Simulation summary

According to PBEsol, orthorhombic V2CoSi2 [Immm] has a Debye temperature ΘD from the average sound velocity of 637.2 K.
At the PBEsol level, tetragonal Mg2Y3Sc [P4/mmm] (under uniaxial strain of +1.5% in the [100] direction) shows a lowest zone-center optical phonon frequency (negative if imaginary) of 72.53 cm^-1.
According to PBEsol, Ta2Nb2NiPd [P4mm] (remark: doubtful: the k-mesh, or the interpolation on it, may be too coarse) has a frequency of the highest optical mode at Γ in the computed cell of 252.5 cm^-1.
According to r2SCAN, cubic CaPdF6 [Fm-3m] has a volume per atom of 17.8 Å³ per atom. Measurements on CaPdF6 (R-3) find a volume of 14.18 Å³/atom (diffraction).
According to Stillinger-Weber (force field), monoclinic CdHg2S3 [Cc] has an isotropic shear modulus μ (Hill approximation) of 29.35 GPa, a Young's modulus (Voigt–Reuss–Hill average) of 76.67 GPa, a Poisson's ratio νH in the Hill approximation of 0.306, an aggregate compressional wave velocity VP of 3.947 km/s, a shear sound speed (polycrystalline) of 2.086 km/s and a Debye temperature ΘD from the average sound velocity of 237.4 K.
According to PBEsol, cubic MgRuIrGa [F-43m] has an elastic tensor component C44 of 118.4 GPa, an intraband plasma frequency ωp (isotropic average) of 6.846 eV, a (ρλ)_avg over directions of 6.137 10⁻¹⁶ Ω m², a Poisson's ratio νH in the Hill approximation of 0.306, an aggregate compressional wave velocity VP of 5.170 km/s and a shear sound speed (polycrystalline) of 2.733 km/s.
At the HISS level, orthorhombic In4AlN3Sb2 [Imm2] shows an average DOS within approximately ±0.2 eV of the Fermi level of 0.150 states/eV per atom.
At the PBEsol level, NaYOsH6 [F-43m] (at 12 GPa) shows a theoretical lowest direct band-gap energy E_dir of 2.953 eV.
According to LDA, cubic Ca2PtPd [Fm-3m] has an average DOS within approximately ±0.2 eV of the Fermi level of 0.237 states/eV per atom and a mean carrier speed at the Fermi energy of 5.338 10⁵ m/s.
At the PET-OMAD-S+D3(BJ) (machine-learned potential) level, tetragonal ordered Mg0.25Cd0.75Te [P-4m2] (cell parameters taken from MgZn3Te4) shows a lowest zone-center optical phonon frequency (negative if imaginary) of -42.85 cm^-1.
According to optB86b-vdW, monoclinic Sr2CaFe3Si6 [C2/m] has an average DOS within approximately ±0.4 eV of the Fermi level of 0.692 states/eV per atom.
At the vdW-DF-C09 level, orthorhombic Nb3V [Cmcm] shows an average DOS within approximately ±0.2 eV of the Fermi level of 1.464 states/eV per atom.
At the PBE0-1/3 level, InGeO3 [P-31m] shows an elastic tensor component C44 of 36.98 GPa, a Poisson's ratio νH in the Hill approximation of 0.317, an aggregate compressional wave velocity VP of 5.984 km/s, a shear sound speed (polycrystalline) of 3.099 km/s and a Debye temperature ΘD from the average sound velocity of 424.4 K.
According to MACE-MPA-0 (machine-learned potential), cubic LiAg3O2 [Pn-3m] has a formation enthalpy of -0.34 eV per atom.
At the PBEsol level, hexagonal Ti2SnN [P6_3/mmc] shows an elastic tensor component C33 of 269.1 GPa, an elastic tensor component C44 of 93.68 GPa, a Poisson's ratio νH in the Hill approximation of 0.267, an aggregate compressional wave velocity VP of 6.150 km/s, a shear sound speed (polycrystalline) of 3.469 km/s and a Debye temperature ΘD from the average sound velocity of 475.0 K.
According to r2SCAN, tetragonal CrCoPd2 [P4/mmm] (remark: doubtful) has an average DOS within approximately ±0.2 eV of the Fermi level of 0.921 states/eV per atom, a mean carrier speed at the Fermi energy of 3.743 10⁵ m/s and a spin polarization around the Fermi energy of 10.36 %.
At the PBEsol level, monoclinic MgCd2HgTe4 [Pm] (P = 2 GPa) shows a theoretical lowest direct band-gap energy E_dir of 0.608 eV.
According to r2SCAN, monoclinic Li2MgGeS2Se2 [C2] has a ρ of 3.106 g/cm³, an average nearest-neighbor distance of 2.339 Å, a lattice parameter a of 12.62 Å, a cell length b of 5.596 Å, a lattice parameter c of 5.586 Å and a conventional unit cell angle β of 115.5 deg.
At the WC level, rhombohedral MgRh5 [R32] (under biaxial strain of -1.2% in the (0001) plane) shows an average DOS within approximately ±0.2 eV of the Fermi level of 1.422 states/eV per atom.
At the r2SCAN level, CaLaIn4 [Imm2] (remark: without LO-TO splitting) shows a highest-frequency Γ mode without LO–TO splitting of 159 cm^-1.
According to PET-OMat-S (machine-learned potential), orthorhombic Ir6Cd3AlGa2 [Cmmm] has a volume per atom of 15.6 Å³ per atom.
According to HSE06, trigonal YAgSeS [P3m1] (under biaxial strain of +1% in the (0001) plane) has a theoretical bandgap energy of 2.64 eV.
According to HSE06, Ga2Sc2AlN5 [R3m] has a theoretical lowest direct band-gap energy E_dir of 2.556 eV.
At the PBEsol level, orthorhombic Cs4SnPbSb4 [I222] shows a bulk modulus B0 of 14 GPa.